* AlCa3O (space group Pm-3m, #221): r²SCAN (remark: the magnetic order is undecided) magnetic moment 0.10 μB per atom
* Ag2Mn (space group I4/mmm, #139): r²SCAN magnetic moment 1.41 μB per atom
* CF7N (space group P21/c, #14): BSE on r2SCAN linear dichroism at the N 1s absorption edge 12.91 Mb, E_CBM − E_peak for the first N K-edge XANES peak (BSE) 9.7 eV
* GaNaP2Rb4 (space group Ibam, #72): PBEsol magnetic moment 0.00 μB per atom
* BiSc2Se (space group P63/mmc, #194): r²SCAN modulus of rigidity 46 GPa, Young's modulus E 114 GPa
* ordered Sr0.5Ca0.5S (space group R-3m, #166): HSE06 magnetic moment 0.00 μB per atom
* AlLa3S7Ti (space group P63, #173): r2SCAN with independent particles and HSE06's gap ion-clamped dielectric constant within the independent-particle approximation (IPA) 8.01, theoretical maximum solar cell efficiency for a film 30 nm thick 11.3 %, absorption coefficient at 589 nm 0.34 per μm
* Cr2MgO4 (space group Fd-3m, #227), temperature: 300: r2SCAN+U relative weight of four-phonon processes in the scattering of heat-conducting phonons at room temperature (r2SCAN+U Boltzmann transport) 3.8 %, r2SCAN+U BTE phonon MFP at 50% thermal conductivity accumulation at room temperature 249.3 nm
* HgMoO6Ti (space group Pbcn, #60): r2SCANh, of the electrons alone, at long wavelengths refr. index 2.389, Δn 0.245
* ordered ZrSe0.25S0.75 (space group P-6m2, #187): r²SCAN ρ_calc 6.08 g/cc, formation energy with respect to competing phases 7 meV atom⁻¹, cohesive energy Ec 6.05 eV/atom, total density of states (TDOS) at EF 0.08 per eV per atom
* GeHg2Se4 (space group Fddd, #70): r2SCAN+rVV10 cell volume per atom 27.3 Å3/atom [experiment: GeHg2Se4 (I-4): volume = 25.87 Å³/atom (150 K, diffraction)]
* Zn4Te3S (space group Pmc21), (110) surface: r²SCAN surface energy σ 0.29 J/m^2